Simulation summary

InBiS2 in R-3m by HSEsol -> theoretical energy band gap 0.0 eV
Hg3STe2 in P3m1 by r2SCAN -> frequency of the lowest Γ-point optical mode (negative values denote imaginary frequencies) 12.97 cm^-1
TiAl3-type Pd3In, +2.4% shear, axes [100] and [001] by r2SCAN -> electronic density of states near the Fermi level (within about 0.2 eV) 0.382 states/eV per atom, avg. Fermi velocity v_F 6.821 10⁵ m/s, energy relative to the unstrained structure 2.355 meV atom⁻¹, τ_shear 1.924 GPa
LuAlO3 in R3m, lattice fixed to that of BiAlO3 by rSCAN -> hole effective mass m_h* harmonically averaged over directions 1.036 m_e, median optical transition energy 9.347 eV
RhAl3 in P6_3/mmc by HSE06 -> electronic density of states near the Fermi level (within about 0.2 eV) 0.142 states/eV per atom
BaGdO6I in P312 by r2SCAN -> atomic volume 17 Å^3/atom
La3TiO4Cl5 in Pnma, -1% biaxial strain in the (100) plane by HSE06 -> theoretical energy band gap 5.2 eV
Zr4Hg in C2/m by LDA (remark: doubtful: it includes the strain energy of another functional's geometry) -> formation enthalpy -0.2 eV atom⁻¹
VN4 in P-1 by PET-OMat-S (machine-learned potential) (remark: not the ground state) -> formation enthalpy 0.2 eV atom⁻¹
Ga2AlN3 in Cm, 39% unlike-species pairs, Cm ordering by r2SCAN -> theoretical minimum direct band gap 3.038 eV; vs experiment: Ga2AlN3 (alloy, P63mc): band gap 4.09 eV (film, photoluminescence peak)
C2H2N4O12 in P2_1/c, +2.4% biaxial strain in (010), no Poisson relaxation by r2SCAN+D3(BJ) (remark: doubtful) -> hole effective mass m_h* harmonically averaged over directions 4.854 m_e
Cs3H2F in P-3m1 by PBEsol+D3 -> total-energy difference E − E_Cmcm -0.04 meV atom⁻¹, hole effective mass m_h* harmonically averaged over directions 1.337 m_e
WReS2Te2 in Cm, under an applied pressure of 2 GPa by r2SCAN+D3(BJ) -> atomic volume 21 Å^3/atom
Ag5Au2 in I4/mmm by EAM (force field) -> elastic modulus C44 46.18 GPa, Poisson's ratio (Hill) 0.375, aggregate compressional wave velocity V_P 3.415 km s⁻¹, transverse sound velocity v_t of the polycrystalline aggregate 1.526 km s⁻¹, Debye temperature from elastic constants 199.3 K
TiTcPdAl in F-43m by WC -> electronic density of states near the Fermi level (within about 0.2 eV) 0.111 states/eV per atom
GeIBr2 in C2/m by LDA -> hole effective mass m_h* harmonically averaged over directions 2.204 m_e
FeCoPI, 2D sheet, +3% in-plane biaxial strain by LDA (remark: doubtful) -> workfunction 3.3 eV
CO2 in Pbcn by r2SCAN+D3(BJ) (remark: doubtful: two programs disagree under rVV10) -> atomic volume 14 Å^3/atom; vs experiment: CO2 (Pa-3): volume 14.82 Å³/atom (150 K, diffraction)
Cd4SSeTe2 in I-42m by PBEsol -> lattice parameter along the a axis 6.217 Å, c-axis length 12.37 Å, ρ 5.666 g/cm³, ⟨d_NN⟩ 2.621 Å
CrB-type ScSi in Cmcm, at 8 GPa by MS1 -> theoretical energy band gap 0.0 eV; vs experiment: ScSi (Cmcm) at ambient pressure: band gap 0 eV (metallic, no gap)
ordered Ba0.5Ca0.5Te in P4/mmm, lattice fixed to that of BaSrTe2 by PET-OMAD-S (machine-learned potential) -> G_Hill 17.47 GPa, modulus of elasticity (Hill average) 42.97 GPa, elastic modulus C11 48.76 GPa, elastic modulus C12 23.09 GPa, elastic modulus C13 7.95 GPa, elastic modulus C33 63.00 GPa
Cr2Au3Cu in P4/mmm, lattice fixed to that of Cr2Co3Cu by OFR2 -> net magnetization 0.1 μB/atom
CaZn2Ga in R-3m, on the lattice of CaCu2Ga by PET-OMAD-S (machine-learned potential) -> elastic modulus C44 30.51 GPa, Poisson's ratio (Hill) 0.269, aggregate compressional wave velocity V_P 4.595 km s⁻¹, transverse sound velocity v_t of the polycrystalline aggregate 2.584 km s⁻¹, Debye temperature from elastic constants 324.1 K
HP1-SiS2 in P2_1/c, +2.4% shear, axes [010] and [100] by N12-SX -> effective mass of electrons 0.64 m_e
ordered Cd0.25Zn0.75O in P-4m2 by PBEsol -> elastic modulus C33 161.1 GPa, elastic modulus C44 43.62 GPa, Poisson's ratio (Hill) 0.394, aggregate compressional wave velocity V_P 5.372 km s⁻¹, transverse sound velocity v_t of the polycrystalline aggregate 2.244 km s⁻¹, Debye temperature from elastic constants 323.6 K
KFeF6 in R-3, lattice fixed to that of KOsF6 by HSE06 -> hole effective mass m_h* harmonically averaged over directions 3.958 m_e, largest local magnetic moment (spin contribution) 2.793 μ_B
Gd3TiO in P-4m2, lattice fixed to that of Gd3ZrO by MACE-MPA-0 (machine-learned potential) -> bulk modulus K 63 GPa
Sb3Ga4P6As in R3m by r2SCAN -> formation enthalpy -0.1 eV atom⁻¹
InAl3P3As in P3m1 by MACE-MPA-0 (machine-learned potential) -> atomic volume 23 Å^3/atom
LuAu2 in P6/mmm by PET-OMat-S (machine-learned potential) -> formation enthalpy -0.7 eV atom⁻¹
Cu3AsSe4 in Pm by PBEsol -> electronic density of states near the Fermi level (within about 0.2 eV) 0.585 states/eV per atom
C7H11NO5 in P-1, uniaxial strain ∥ [010]: +1% by rVV10 (remark: doubtful) -> hole effective mass m_h* harmonically averaged over directions 7.016 m_e